DFT results

compound & symmetry & case & functional & remark & result & lab value \\
\hline
Ni$_2$ScLiO$_4$ & P4/mmm & - & GGA-PBE & - & density of states within about 0.4 eV of the Fermi level 0.387 states/eV per atom & - \\
Ti$_2$WTa$_4$C$_7$ & Cm & - & LAK & doubtful: the average over energy may be far from the value at the Fermi level itself, and can even change the other way & density of states within about 0.4 eV of the Fermi level 0.287 states/eV per atom & - \\
AlBAs$_2$ & Amm2 & - & PBE+D3(BJ) & - & density of states within about 0.4 eV of the Fermi level 0.107 states/eV per atom & - \\
NiCoSi$_4$ & C2/m & shear strain of +6.75% between the [010] and [001] directions & r2SCAN meta-GGA & - & density of states within about 0.4 eV of the Fermi level 0.169 states/eV per atom & - \\
Ti$_7$HfN$_8$ & P2/m & (100) biaxial strain, ε$_∥$ = -1.5%, ε$_⊥$ = 0 & r2SCAN meta-GGA & - & density of states within about 0.4 eV of the Fermi level 0.384 states/eV per atom; energy relative to the unstrained cell 10.55 meV/atom; mean in-plane stress, positive in tension -11.71 GPa & - \\
Ta5W2C7 & R-3m & at 5 GPa & r2SCAN meta-GGA & - & density of states within about 0.4 eV of the Fermi level 0.340 states/eV per atom & - \\
Al$_4$Ga$_4$N$_7$As & Pm & under 4.5 GPa pressure & PBEsol+D3(BJ) & - & density of states within about 0.4 eV of the Fermi level 0.056 states/eV per atom & - \\
Mn3AgN & P-4m2 & - & vdW-DF-cx & - & density of states within about 0.4 eV of the Fermi level 0.833 states/eV per atom; largest spin moment on one atom 2.934 μB & Mn3AgN (Pm-3m): ordered moment = 3.1 μB (powder, for Mn, 4.2 K, neutron diffraction) \\